{"compound": "RuPt", "space_group": "P4/mmm", "method": "r2SCAN+rVV10", "volume [Å³/atom]": 14.3}
{"compound": "cubic NdNi₄In", "space_group": "F4̄3m", "method": "MACE-MPA-0 (machine-learned potential)", "volume [Å³/atom]": 15.3}
{"compound": "BaCaCu2Si2", "space_group": "P-3m1", "method": "N12", "remark": "doubtful: it relaxed to a cell whose proportions differ from the given one's by over 8%", "volume [Å³/atom]": 21.1}
{"compound": "trigonal Be₃Hg₅S₆Se₂", "space_group": "P3m1", "method": "r2SCAN+rVV10+SOC", "volume [Å³/atom]": 21.6}
{"compound": "fluorite-type SrCl₂", "space_group": "Fm3̄m", "system": "uniaxial strain ∥ [110]: -1.6%", "experiment": "unstrained SrCl2 (Fm-3m): volume = 28.30 Å³/atom (diffraction)", "method": "PBEsol+D3(BJ)", "volume [Å³/atom]": 26.5}
{"compound": "rhombohedral CdIn₂SiO₆", "space_group": "R3", "method": "DFT (r2SCAN)", "volume [Å³/atom]": 11.4}
{"compound": "BaPbO3", "space_group": "R-3", "experiment": "BaPbO3 (C2/m): volume = 15.47 Å³/atom (diffraction)", "method": "DFT (LDA)", "volume [Å³/atom]": 17.1}
{"compound": "monoclinic ordered PbSnSeS₀.₅Te₀.₅", "space_group": "Cm", "system": "biaxially strained by +2% in the (001) plane", "method": "DFT (r2SCAN)", "volume [Å³/atom]": 29.8}
{"compound": "LaCo2Si2", "space_group": "Fmmm", "experiment": "LaCo2Si2 (I4/mmm): volume = 16.27 Å³/atom (diffraction)", "method": "HSE12s+SOC", "volume [Å³/atom]": 15.7}
{"compound": "tetragonal ordered Ga₀.₅Al₀.₅N", "space_group": "P4/nmm", "method": "DFT-PBEsol", "volume [Å³/atom]": 8.9}
{"compound": "hexagonal MoTiSe₄", "space_group": "P6̄m2", "method": "r2SCAN+rVV10", "volume [Å³/atom]": 21.4}
{"compound": "monoclinic ordered SrNiRuSi₁.₅Ge₀.₅", "space_group": "C2", "method": "DFT-PBEsol", "volume [Å³/atom]": 17.1}
{"compound": "monoclinic MgBi₂O₄", "space_group": "C2/m", "method": "DFT-PBEsol", "volume [Å³/atom]": 14.8}
{"compound": "tetragonal KN₃", "experiment": "volume = 16.62 Å³/atom (diffraction)", "method": "PET-MAD-S 1.6 (machine-learned potential)", "volume [Å³/atom]": 16.4}
{"compound": "HfAu4Zn", "space_group": "Cmmm", "method": "HSE03", "volume [Å³/atom]": 17.6}
{"compound": "CaHg2ZnS4", "space_group": "P3m1", "method": "DFT-PBEsol", "volume [Å³/atom]": 24.9}
{"compound": "ScZr4Cu", "space_group": "P4/mmm", "method": "r2SCAN+SOC", "volume [Å³/atom]": 21.5}
{"compound": "tetragonal TiInSb", "space_group": "P4/nmm", "method": "r2SCAN+SOC", "volume [Å³/atom]": 21.8}
{"compound": "hexagonal YZr₂Al₆", "space_group": "P6/mmm", "method": "DFT (r2SCAN)", "volume [Å³/atom]": 18.8}
{"compound": "NiPdZn2As2", "space_group": "P-4m2", "system": "-1.5% uniaxial strain along [100]", "method": "hybrid DFT (HSE06)", "volume [Å³/atom]": 16.1}
{"compound": "tetragonal CaZr₂Pd₂", "space_group": "I4/mmm", "method": "DFT (r2SCAN)", "volume [Å³/atom]": 23.2}
{"compound": "trigonal Ag₂SnSTe₂", "space_group": "P3m1", "method": "DFT-PBEsol", "volume [Å³/atom]": 23.3}
{"compound": "tetragonal Fe₂PtPd", "space_group": "P4/mmm", "system": "biaxially strained by +1.6% in the (001) plane", "method": "hybrid DFT (HSE06)", "volume [Å³/atom]": 14.4}
{"compound": "K2CaCl4", "space_group": "C2/m", "system": "+1% biaxial strain in the (010) plane", "method": "DFT (LDA)", "volume [Å³/atom]": 26.1}